Ge2C3 [Imma]
functional: HISS
DOS within ~0.2 eV of EF: 0.189 states/eV per atom

Y₂SeO₅ [Aem2, #39]
functional: rVV10
computed band gap: 2.79 eV

ordered CsLaS₀.₅Se₁.₅ [P3m1, #156]
functional: hybrid DFT (HSE06)
volume: 35.3 Å³/atom

Ru₂BiO₆ [P-31m, #162], +2% biaxial strain in the (0001) plane
functional: DFT (r2SCAN)
cell parameter a: 5.349 Å
unit-cell edge length c: 4.604 Å
density: 7.382 g/cm^3
mean nearest-neighbour distance: 2.011 Å
shortest center-to-vertex distance in the O coordination polyhedron: 1.965 Å
maximum first-shell O–neighbour separation r_max: 1.965 Å

BiAlO₃ [P2₁/m, #11]
functional: MACE-MPA-0 (machine-learned potential)
G_Hill: 38.66 GPa
Hill Young's modulus EH: 98.73 GPa
Poisson's ratio (Voigt–Reuss–Hill average): 0.277
polycrystalline P-wave velocity: 4.303 km/s
shear sound speed (polycrystalline): 2.389 km/s
elastic-constant Debye temperature TD: 329.3 K

rhombohedral potassium metaniobate
functional: vdW-DF-cx
B0: 136 GPa
lab value: KNbO3 (Amm2): bulk modulus 142 GPa (high-pressure X-ray diffraction)

Ca₂NiLi₃Ga₄ [P-4m2, #115]
functional: rVV10
DOS within ~0.2 eV of EF: 0.576 states/eV per atom

V₈Ir [I4/mmm, #139]
functional: DFT-LDA
DOS within ~0.2 eV of EF: 1.112 states/eV per atom

LaCu2Ga [R-3m]
functional: PET-OMat-S (machine-learned potential)
G_Hill: 31.67 GPa
Hill Young's modulus EH: 83.12 GPa
relative energy vs. the P63/mmc polymorph: 4.15 meV atom⁻¹
Poisson's ratio (Voigt–Reuss–Hill average): 0.312
polycrystalline P-wave velocity: 4.045 km/s
shear sound speed (polycrystalline): 2.114 km/s

WMo₂S₃Se₃ [Cm, #8]
functional: rVV10
harmonic average of the effective mass of holes over crystal directions: 0.829 m_e

CuNiAl₁₂ [R-3, #148]
functional: MACE-MPA-0 (machine-learned potential)
volume: 15.4 Å³/atom

ScCuAl₄Ge₂ [R-3m, #166], +3.6% shear strain between [0001] and [11-20]
functional: PET-MAD-S 1.6 (machine-learned potential)
E_strain: 3.354 meV atom⁻¹
shear stress τ: 1.676 GPa

Sr₂NF (strontium nitride fluoride) [Fd-3m, #227]
functional: DFT (r2SCAN)
volume: 18.9 Å³/atom

YAg2Al2 [I4/mmm]
functional: DFT (PBEsol)
E_f: -0.33 eV atom⁻¹

PdTeI2 [P21/m], +1.5% shear strain between [100] and [010]
functional: r2SCAN+D3(BJ)
remark: doubtful: this method may have relaxed the cell to another structure than the given one
DOS within ~0.2 eV of EF: 0.071 states/eV per atom

CdSiH₆ [R-3, #148]
functional: DFT (PBEsol)
lowest zone-centre optic mode frequency (negative when imaginary): 153.1 cm⁻¹

ScMnGe [I4/mmm, #139]
functional: hybrid DFT (HSE06)
E_f: -0.63 eV atom⁻¹

PdTeO₃ [P2₁/m, #11], -1% biaxial strain in the (001) plane
functional: rev-vdW-DF2
strong-absorption onset (α = 10 μm⁻¹): 1.658 eV
optical reflectivity at a wavelength of 589 nm: 28.35 %
index of refraction at 589 nm: 2.948
absorption index k at 589 nm: 0.932
index of refraction at 193 nm: 1.680
absorption index k at 193 nm: 1.570

Cu3Au-type PtNi₃, +2.4% shear strain between [110] and [001]
functional: DFT (PBEsol)
DOS within ~0.2 eV of EF: 1.632 states/eV per atom
mean Fermi speed: 2.510 10⁵ m/s
spin polarization near the Fermi level: -61.12 %
largest local magnetic moment (spin contribution): 0.680 μB
E_strain: 2.972 meV atom⁻¹
shear stress τ: 3.424 GPa

MgCd6Se5Te2 [R3m]
functional: WC
remark: doubtful: it includes the strain energy of another functional's geometry
E_f: -0.55 eV atom⁻¹

Zr2TiMo9 [Immm]
functional: r2SCAN+SOC
DOS within ~0.4 eV of EF: 0.655 states/eV per atom

chalcopyrite zinc tin diarsenide, +2.4% uniaxial strain along [110]
functional: hybrid DFT (HSE06)
cell parameter a: 5.951 Å
unit-cell edge length c: 11.64 Å
density: 5.381 g/cm^3
mean nearest-neighbour distance: 2.518 Å
shortest center-to-vertex distance in the Zn coordination polyhedron: 2.486 Å
maximum first-shell Zn–neighbour separation r_max: 2.507 Å
lab value: unstrained ZnSnAs2 (I-42d): density 5.53 g/cm³ (298 K, pycnometry); unstrained ZnSnAs2 (chalcopyrite, I-42d): a = 5.851, c = 11.704 Å (298 K)

GeGaF5 [C2/c]
functional: DFT (PBEsol)
median optical excitation energy: 8.553 eV

α-dimagnesium tricarbide
functional: hybrid DFT (HSE06)
strong-absorption onset (α = 10 μm⁻¹): 3.813 eV
optical reflectivity at a wavelength of 589 nm: 17.51 %
index of refraction at 589 nm: 2.439
absorption index k at 589 nm: 0.000
index of refraction at 193 nm: 1.682
absorption index k at 193 nm: 1.555